Simulation summary

Within revTPSS, γ-Ge3N4 (-1% uniaxial strain along [110]) is found to have a calculated smallest valence-to-conduction band gap at the same k-point of 1.932 eV.
Ge4SSe2Te (Pm) (+4.5% uniaxial strain along [010]) was studied in HSE06@PBE, where its calculated smallest valence-to-conduction band gap at the same k-point equals 0.824 eV.
NbScO4 (P-4m2) was studied in PW91, where its calculated smallest valence-to-conduction band gap at the same k-point equals 2.226 eV. In the lab, NbScO4 (monoclinic wolframite-type, P2/c) shows a band gap of 4.8 eV (powder, UV-vis diffuse reflectance).
Within RPBE, ScLuLa2O6 (Cm) (on the lattice of La2YLuO6) is found to have a calculated smallest valence-to-conduction band gap at the same k-point of 3.861 eV.
SnSi2O6 (C222) (+1.5% biaxial strain in the (100) plane) was studied in HSE06@PBE, where its calculated smallest valence-to-conduction band gap at the same k-point equals 4.849 eV.
Within rev-vdW-DF2, AlYN2 (R-3m) is found to have a calculated smallest valence-to-conduction band gap at the same k-point of 2.095 eV.
Within DFT (PBEsol), Zn4CdS5 (R3m) is found to have a calculated smallest valence-to-conduction band gap at the same k-point of 1.542 eV. Experiment gives Zn4CdS5 (alloy, F-43m) a band gap of 3.25 eV (film, 190 nm, optical absorption).
Within DFT (PBE), Zn3MgO4 (Cm) is found to have a calculated smallest valence-to-conduction band gap at the same k-point of 1.277 eV. Experiment gives Zn3MgO4 (alloy, P63mc) a band gap of 3.83 eV (film, optical absorption).
Within HSE06@PBE, cubic PbCsBr3 (Pm-3m) (-2.4% uniaxial strain along [110]) is found to have a calculated smallest valence-to-conduction band gap at the same k-point of 2.308 eV.
Ti3ZnLa2O10 (I-4m2) was studied in LAK, where its calculated smallest valence-to-conduction band gap at the same k-point equals 2.970 eV.
Within HSEsol, tetragonal PbTiO3 (P4mm) (on the lattice of BaTiO3) is found to have a calculated smallest valence-to-conduction band gap at the same k-point of 3.546 eV.
Within MS2, a sheet of MoTe2 is found to have a calculated smallest valence-to-conduction band gap at the same k-point of 1.242 eV.
GaTlTe2 (I4/mcm) (-1.5% uniaxial strain along [001]) was studied in DFT (PBE), where its calculated smallest valence-to-conduction band gap at the same k-point equals 0.504 eV.
Within WC, cubic TiSrO3 is found to have a calculated smallest valence-to-conduction band gap at the same k-point of 2.127 eV. As measured, TiSrO3 (Pm-3m) has a smallest direct gap of 3.77 eV (cubic perovskite, single crystal, 300 K, spectroscopic ellipsometry).
Within GW (G0W0 from PBE), GaAlN2 (P3m1) (+2.4% biaxial strain in the (0001) plane) is found to have a calculated smallest valence-to-conduction band gap at the same k-point of 3.899 eV.
Ga3ScN4 (P-6m2) (at 4.5 GPa) was studied in GW (G0W0 from PBE), where its calculated smallest valence-to-conduction band gap at the same k-point equals 1.918 eV.
TiZrCa2O6 (Fm-3m) was studied in HSEsol, where its calculated smallest valence-to-conduction band gap at the same k-point equals 3.877 eV.
Within r2SCAN meta-GGA, zinc-blende SiGe (F-43m) (+3.38% shear strain between [110] and [001]) is found to have a calculated smallest valence-to-conduction band gap at the same k-point of 1.767 eV.
GaInSc2O6 (P-3m1) (+1.5% uniaxial strain along [0001]) was studied in r²SCANh, where its calculated smallest valence-to-conduction band gap at the same k-point equals 3.338 eV.
Ti2HfO6 (C2) (+4.5% shear strain between [010] and [100]) was studied in DFT (PBE), where its calculated smallest valence-to-conduction band gap at the same k-point equals 3.958 eV.
BiSbS2I2 (Pmn2_1) (+1.5% uniaxial strain along [100], other dimensions held) was studied in GW (G0W0 from PBE), where its calculated smallest valence-to-conduction band gap at the same k-point equals 2.289 eV.
Within DFT (PBE), TaSc3O7 (C222_1) (-2% biaxial strain in the (001) plane) is found to have a calculated smallest valence-to-conduction band gap at the same k-point of 3.533 eV.
Within HSEsol, CdK2SiSe4 (I-4) (+0.5% uniaxial strain along [110]) is found to have a calculated smallest valence-to-conduction band gap at the same k-point of 2.827 eV.
otavite (CdCO3) (R-3c) was studied in revPBE, where its calculated smallest valence-to-conduction band gap at the same k-point equals 3.595 eV.